At the r2SCAN+D3(BJ) level, orthorhombic Sb₂S₃ shows a volume of 24.6 Å³ per atom. In the lab, it shows a volume of 24.41 Å³/atom (diffraction).

At the GGA-PBEsol level, AgTiHf (space group P4/nmm) shows a volume of 18.1 Å³ per atom.

According to r²SCAN, Ga₂Ba₃O₆ (space group I4/mmm) has a volume of 15.4 Å³ per atom.

According to optPBE-vdW, Zr3TiV2C6 (space group P3m1) has a volume of 11.3 Å³ per atom.

At the PET-OMat-S (machine-learned potential) level, AgInTe2 (space group P-4m2) shows a volume of 35.0 Å³ per atom. In experiments on AgInTe2 (I-42d), the volume is 33.02 Å³/atom (diffraction).

According to bond-order (force field), Cd3ZnTe4 (space group Amm2) (+3% uniaxial strain along [100]) has a volume of 32.6 Å³ per atom.

According to PET-OMAD-S (machine-learned potential), Ga₅P₃Se₃ (space group Pmm2) has a volume of 22.0 Å³ per atom.

At the PET-OMAD-S (machine-learned potential) level, BaPd2Sb (space group R-3m) shows a volume of 25.0 Å³ per atom.